formula & space group & system & method & remark & calculated E_gap [eV] & observed \\
\hline
BiSb3Te6 & Pm & nanosheet, layer number N = 1 & r2SCAN+D4 & - & 1.04 & bulk BiSb3Te6 (alloy, R-3m): band gap 0.17 eV (FTIR absorption edge) \\
GeSi5 (1 0 0) & Imm2 & H-capped slab of thickness 7.8 Å & HSEsol & - & 1.84 & - \\
KTaO3 (potassium metatantalate) & R-3 & - & HSE06@PBE & - & 6.52 & KTaO3 (Pm-3m): band gap 3.6 eV (powder, diffuse reflectance absorption spectroscopy) \\
beta-GaS & P63/mmc & sheet, 4 layers & DFT-LDA & - & 1.60 & GaS (2H hexagonal, P63/mmc): band gap 2.7 eV (few layers, 5 layers, spectroscopic imaging ellipsometry) \\
SnS2 (stannic sulfide) & Fd-3m & - & LAK & - & 1.76 & SnS2 (CdI2 type, berndtite, P-3m1): band gap 2.2 eV \\
LaYO3 (lanthanum yttriate) & P3m1 & - & WC & - & 3.91 & - \\
BaSn3 & P63/mmc & - & DFT (PBE) & - & 0.00 & band gap 0 eV (metallic, no gap) \\
Li4H8O4Br3Cl & Pm & - & HSE06@PBE & - & 5.89 & - \\
IrRh3As4I4 & - & sheet & DFT (PBE) & - & 0.00 & - \\
GaAl2P2As (0 1 0) & Imm2 & slab thickness = 17.6 Å & HSE06@PBE & - & 1.61 & - \\
NiAs-type NiBi & P63/mmc & (10-10) surface, 14.5 Å film & PBE+rVV10L & - & 0.00 & bulk NiBi (B8_1, P63/mmc): band gap 0 eV (a metal, no gap) \\
Sn3Li4GeN4O4 & P1 & - & HSE06@PBE & - & 3.21 & - \\
rock-salt strontium monosulfide & Fm-3m & - & DFT (PBE) & - & 2.55 & band gap 4.32 eV (an indirect gap, at an unstated temperature) \\
zinc-blende GaSb & F-43m & (110) surface, 17.1 Å film & PBE0@PBE & - & 1.65 & bulk GaSb (sphalerite, F-43m): band gap 0.72 eV \\
AgNaCs2F6 & I4/mmm & - & DFT (PBE) & doubtful & 0.44 & - \\
SrCuSb & P63/mmc & (11-20) surface, 6.7 Å film & DFT (PBEsol) & - & 0.28 & - \\
InGa3O6 & R3 & - & HSE06@PBE & - & 3.77 & In0.5Ga1.5O3 (alloy, monoclinic beta-Ga2O3 type (dominant), C2/m): band gap 4.55 eV (film) \\
Fe2GeO4 & Fd-3m & - & DFT (PBEsol) & - & 0.00 & optical gap 2.3 eV (spinel, single crystal, approximate, optical absorption edge) \\
Pt2CoFe & Pmmm & - & DFT (PBEsol) & - & 0.00 & - \\
B2 CoFe & Pm-3m & - & DFT-LDA & - & 0.00 & CoFe (phase not stated): band gap 0 eV (metallic, no gap) \\
Ag (metallic silver) & R-3m & (10-11) surface plane, slab thickness = 4.9 Å & SCC-DFTB (tight binding) & - & 0.00 & bulk Ag (phase not stated): band gap 0 eV (a metal, no gap) \\
Nb & Im-3m & (110) surface, 13.9 Å film & DFT (PBEsol) & - & 0.00 & bulk Nb (Im-3m): band gap 0 eV (a metal, no gap) \\
Ba2GeSe2TeS & Pm & - & RPBE & - & 1.34 & - \\
BaTe & - & (110) film, about 10 Å thick, with Pb for the outermost Ba & HSE06@PBE & - & 1.25 & - \\
Ga2TeSe & P63mc & - & PBE+D3(BJ) & - & 0.37 & GaTe0.5Se0.5 (alloy, monoclinic, C2/m): band gap 1.8 eV (nanostructure, photoluminescence) \\
PtAu & - & (110)-cut slab, ~8 Å thick, outermost Au replaced by Al & DFT-LDA & - & 0.00 & - \\
MoReS2Te2 & Cm & - & optB86b-vdW & - & 0.00 & - \\
fluorite-type strontium dichloride (1 1 0) & - & slab thickness = 7.3 Å & SCAN & - & 5.07 & bulk SrCl2 (Fm-3m): band gap 7.5 eV (Cl K and L2) \\
SnAu & - & (10-10)-cut slab, ~8 Å thick & DFT (PBEsol) & - & 0.00 & - \\
gamma-Ge3N4 & Fd-3m & - & PBE+D3 & - & 1.87 & - \\
rock-salt calcium monotelluride (1 1 0) & - & slab thickness = 6.7 Å & DFT (PBEsol) & - & 0.93 & bulk CaTe (Fm-3m): optical gap 4.1 eV \\
ZnInAlO4 & Imma & - & DFT (PBEsol) & - & 2.11 & - \\